Computed values

crystal	space group	case	theory	volume [Å³/atom]	measured
TeO2	P2_12_12_1, no. 19	-	DFT-PBEsol	14.9	volume 15.23 Å³/atom (diffraction)
ordered CsCaP0.5As0.5	P4mm, no. 99	-	DFT-PBEsol	34.5	-
mercury sulfide (HgS)	P4_2/mnm, no. 136	-	r2SCANh	27.0	HgS (F-43m): volume 25.05 Å³/atom (diffraction)
Sn2Ge5C	R3m, no. 160	-	GFN1-xTB (tight binding)	19.8	-
lanthanum copper phosphide (LaCu2P2)	I4/mmm, no. 139	-	SCAN	17.0	-
PdCu4Sb	F-43m	at 8 GPa	OFR2	13.0	-
barium gallium arsenide (BaGaAs)	P3m1, no. 156	-	PET-OMAD-S (machine-learned potential)	27.5	-
scandium indium nitride (Sc2InN)	C2/m, no. 12	-	r2SCAN+D3(BJ)	16.8	-
Sc-Co-In compound Sc3CoIn2	P4/mmm, no. 123	under biaxial strain of -2.4% in the (110) plane	PET-OMat-S (machine-learned potential)	19.5	-
Pt-Cu compound PtCu3	P6_3/mmc, no. 194	-	vdW-DF2	14.3	-
ordered ZrTaSi0.5Ge0.5	Cmcm, no. 63	-	PET-MAD-S 1.6 (machine-learned potential)	18.4	-
Ga3In3Sb2P4	Cm, no. 8	under biaxial strain of -0.8% in the (001) plane	CHGNet 0.3.0+D3(BJ) (machine-learned potential)	24.6	-
Co-Fe-Al compound Co2FeAl	Fm-3m, no. 225	-	DFT (LDA)	10.8	-
zirconium germanide (Zr2Ge)	I4/mcm, no. 140	-	HISS	19.8	-
CaFeOS	Cmc21	-	r2SCAN+rVV10	16.8	CaFeOS (P63mc): volume 17.29 Å³/atom (293 K, diffraction)
ordered Ta1.5Nb1.5Ru	I4mm, no. 107	-	PET-OMAD-S (machine-learned potential)	16.5	-